Simulation summary

ZnInAlO4 (No. 74) was studied in MACE-MPA-0 (machine-learned potential), where its lowest zone-center optical phonon frequency (negative if imaginary) equals 98.43 cm-1.

A sheet of WSSe (+1% biaxial strain in its plane) was studied in PET-OMat-S (machine-learned potential), where its lowest zone-center optical phonon frequency (negative if imaginary) equals 195.6 cm-1.

Within GGA-PBEsol, wurtzite boron nitride (+1.6% biaxial strain in the (11-20) plane) is found to have a lowest zone-center optical phonon frequency (negative if imaginary) of 464.3 cm-1, a one-third of the trace of the high-frequency dielectric tensor of 4.681 and a long-wavelength refractive index n∞ averaged over polarisation directions of 2.163. Measurements on unstrained BN (F-43m) find an electronic permittivity of 4.46. Measurements on unstrained BN (cubic (zincblende), F-43m) find a refractive index of 2.117 (at 589 nm, 300 K).

A two-dimensional structure of HfSeTe (+2.4% biaxial strain in its plane) was studied in GGA-PBE (remark: doubtful: the k-mesh, or the interpolation on it, may be too coarse), where its lowest zone-center optical phonon frequency (negative if imaginary) equals -135.2 cm-1.

Within GGA-PBE, beta-tin(IV) nitride is found to have a lowest zone-center optical phonon frequency (negative if imaginary) of 56.77 cm-1.

Sn4Ge5C (No. 160) was studied in GFN1-xTB (tight binding), where its lowest zone-center optical phonon frequency (negative if imaginary) equals -108.9 cm-1.

ZrHf3O8 (No. 10) (on the lattice of ZrTi3O8) was studied in MACE-MPA-0 (machine-learned potential), where its lowest zone-center optical phonon frequency (negative if imaginary) equals 77.25 cm-1.

Within PET-OMat-S (machine-learned potential), CeNi4Cd (No. 216) (+1.5% uniaxial strain along [001]) is found to have a lowest zone-center optical phonon frequency (negative if imaginary) of 105.1 cm-1.